r²SCAN gives AlN in F4̄3m (P = 6 GPa) a calculated energy band gap of 3.96 eV. Experiment gives AlN (zincblende, F-43m) at ambient pressure a band gap of 5.4 eV (indirect). DD-RSH-CAM gives Na₂H₄InO₄Br in P4/nmm (cell parameters taken from Na₂H₄InO₄Cl) a calculated energy band gap of 6.98 eV. r²SCAN50 gives ZrSn2S6 in P-31c a calculated energy band gap of 4.14 eV. HSE12 predicts that CdP₂ in Pna2₁ (+2% (100) biaxial strain) has a calculated energy band gap of 2.28 eV. When unstrained CdP2 (phase not stated) is measured, the band gap is 1.93 eV (approximate). LDA predicts that Ga₅SeS₄ in Immm has a calculated energy band gap of 0.00 eV. HSE predicts that PdSiS₂Se in C2/m has a calculated energy band gap of 2.18 eV. HSE06+D3(BJ) predicts that C₅H₁₆N₂O₁₀P₂ in P1̄ (P = 1 GPa) has a calculated energy band gap of 5.69 eV. GGA-PBEsol predicts that MgTlAlTe₄ in I4̄ (cell parameters taken from MgInAlTe₄) has a calculated energy band gap of 0.35 eV. evGW0@r²SCAN predicts that an isolated sheet of Ge₂SeTe has a calculated energy band gap of 1.00 eV. HSE gives Hf5Te6Se2 in C2/m a calculated energy band gap of 0.00 eV. r²SCAN gives Ti₁₀SeS₇ in P1 (cell parameters taken from Pt₁₀SeS₇) a calculated energy band gap of 0.00 eV. HSE gives Cd₅SnS₅Te in P3m1 (cell parameters taken from Pb₅SnS₅Te) a calculated energy band gap of 1.22 eV. PBEsol+DMFT predicts that MoSe₂ in C2/m (P = 2 GPa) has a calculated energy band gap of 0.00 eV. In the lab, MoSe2 (2H, P63/mmc) at ambient pressure shows a band gap of 1.09 eV (bulk). r²SCANh predicts that Sr3SiO in Pnma has a calculated energy band gap of 0.98 eV. When it is measured, the band gap is 0.84 eV (powder, diffuse reflectance). evGW0@r²SCAN gives Ag2CdGeS3Te in Cm a calculated energy band gap of 1.18 eV. HSE gives MgPb₂S₂Se in I4mm a calculated energy band gap of 1.54 eV.